Computed values

MACE-MPA-0 (machine-learned potential) run on 2H-AlP finished: average volume per atom = 21 Å³ per atom
MACE-MPA-0 (machine-learned potential) run on Cd3SSe2 (I-4m2) finished: average volume per atom = 29 Å³ per atom
MACE-MPA-0 (machine-learned potential) run on SrRuO3 (#74) finished: average volume per atom = 13 Å³ per atom [measured: SrRuO3 (Pnma): volume 12.08 Å³/atom (diffraction)]
PET-OMAD-S (machine-learned potential) run on C54 TiSi2 (Fddd), -2% uniaxial strain along [001] finished: average volume per atom = 14 Å³ per atom [measured: unstrained TiSi2 (Fddd): volume 14.14 Å³/atom (diffraction)]
DFT (r2SCAN) run on Sc2InN3 (#164), +2% (10-10) biaxial strain finished: average volume per atom = 12 Å³ per atom
SevenNet-0+D3(BJ) (machine-learned potential) run on tetragonal SrZrO3 finished: average volume per atom = 14 Å³ per atom [measured: SrZrO3 (Pnma): volume 13.79 Å³/atom (diffraction)]
PET-OMAD-S (machine-learned potential) run on Nb2Mo4IrPt (#6) finished: average volume per atom = 16 Å³ per atom
rigid-ion Morse (force field) run on TiSiO4 (P2), -0.5% biaxial strain in the (001) plane finished: average volume per atom = 15 Å³ per atom